Computed values

Zn2PN3 [Cmc21]
functional: HSE06
calculated band-gap energy: 4.16 eV
measured: optical gap = 3.7 eV (at an unstated temperature, by diffuse reflectance spectroscopy, on a powder)

Sb$_2$SrZn$_2$ [I4/mmm]
functional: r2SCAN
root-mean-square Fermi speed ⟨v_F²⟩^(1/2): 3.54 10⁵ m/s
plasma frequency ω$_p$ along a: 0.63 eV
plasma energy along the b direction: 0.63 eV
unscreened plasma frequency along c: 0.60 eV

C$_3$H$_8$ON$_2$F [P1]
functional: G₀W₀@r2SCAN
calculated E$_g$^dir (G0W0, no excitonic effects): 8.97 eV

Ca$_3$Se$_4$Sn [P4/mmm]
functional: HSE06
calculated band-gap energy: 0.70 eV

Er2Be2SiO7 [P-421m]
functional: r2SCANh
formation energy: -3.51 eV/atom

Ba$_2$Cu$_3$Sn$_5$ [Ibam]
functional: r2SCAN
volume: 25.0 Å^3/atom

O$_4$TiV$_2$ [Fd$\bar{3}$m], transition: Néel
functional: HSE06 fit to orders
paramagnetic Curie temperature θ$_p$ by energy-mapping analysis with HSE06: -1301 K

chalcopyrite MgP$_2$Sn, start: r²SCAN
functional: G₀W₀@r2SCAN
minimum direct G0W0 band gap (r2SCAN starting point): 2.29 eV
lowest direct bandgap relative to the fundamental bandgap (one-shot GW from r2SCAN): 0.00 eV

orthorhombic Ru$_2$Sn$_3$
functional: r2SCAN
mass density: 9.72 g cm⁻³
energy relative to competing phases: -10 meV atom⁻¹
E$_{coh}$: 4.63 eV/atom

FNa$_3$Te [Pm$\bar{3}$m], temperature: 900, carriers: holes, doping: 19
functional: r2SCAN
AMSET p-type PF_best/PF_worst at 900 K and the optimal doping for the best axis: 1.0
peak p-type ZT at 900 K with an assumed lattice thermal conductivity: 0.81
hole deformation potential: 2.7 eV
electronic dielectric constant supplied to AMSET: 3.7

BeCd$_2$Te$_3$ [Cc]
functional: HSE06
calculated minimum direct band gap: 2.26 eV

BN$_2$Ti$_4$ [Cmcm]
functional: r2SCAN+DMFT at 600 K with no U on the anions, paramagnetic, from the conductivity under 0.5 eV
DMFT plasma frequency from the optical conductivity below 0.5 eV: 3.63 eV

potassium hydride (KH) [Fm$\bar{3}$m], (100) slab
functional: r2SCAN
IP: 4.07 eV

(100)-oriented GeSbTe surface [C2/m]
functional: r2SCAN+rVV10
surface energy: 0.21 J m⁻²

(11$\bar{2}$)-oriented Ca$_4$Ge$_4$In$_3$ surface [C2/m]
functional: r2SCAN+rVV10
work function Φ: 3.72 eV

monoclinic zinc tungstate
functional: perturbation theory (r2SCAN)
electronic dielectric constant supplied to AMSET: 4.9

Sb$_3$ScTe$_6$ [R$\bar{3}$m], temperature: 900, carriers: electrons, doping: 19
functional: r2SCAN
electron drift mobility along the second-best axis at T = 900 K from AMSET: 15 cm2/V·s
POP share of the total electron scattering rate at 900 K (pure crystal): 97 %
polar optical phonon scattering rate of electrons in the pure crystal at 900 K: 185.1 per ps
μ$_n$ from AMSET at 900 K and 10¹⁹ electrons/cm³: 10 cm2/V·s
AMSET n-type conductivity at 900 K for n = 10¹⁹ cm⁻³: 16 S/cm
maximum n-type power factor along the best axis at 900 K (AMSET): 24.0 μW/(cm K²)

simmonsite AlF$_6$LiNa$_2$
functional: HSE06
calculated minimum direct band gap: 10.05 eV

Cu2BeGeS4 [I-4], temperature: 600, bands: hse06, carriers: holes, doping: 19
functional: r2SCAN's bands fitted to HSE06's (with spin-orbit coupling)
E$_g$ of the adopted band structure in HSE06 with spin-orbit interaction: 2.20 eV

L10 MnGa [P4/mmm]
functional: r2SCAN+rVV10
median-to-maximum ratio of the plasma frequencies along the three principal axes: 0.69
α$_{sol}$ (flat surface): 45 %
visible light transmittance of a film 10 nm thick: 27 %
−Re(ε)/Im(ε) at a wavelength of 633 nm: 0.00
633 nm reflectivity: 49 %
reflectivity difference ΔR between polarisations at λ = 633 nm: 2 points

Ga$_4$MgPt [I4/mcm]
functional: r2SCAN+rVV10
magnetic moment per atom: 0.00 μB/atom

Al$_2$S$_5$SeZn$_3$ [R3]
functional: r2SCAN+rVV10
formation energy: -1.06 eV/atom

Ga$_3$O$_6$Si [R$\bar{3}$]
functional: r2SCAN
mass density: 5.50 g cm⁻³
energy relative to competing phases: 332 meV atom⁻¹
E$_{coh}$: 5.00 eV/atom
D(E$_F$): 0.14 per eV per atom

Ho$_2$Sc$_3$Se$_6$ [C2/m]
functional: r2SCAN+rVV10
volume: 22.9 Å^3/atom